Simulation summary

Compound  Space group  Functional  Mean atomic volume [Å³/atom]  expt.
L12 YPt3  Pm-3m  GGA-PBEsol  16.8  volume = 16.93 Å³/atom (diffraction)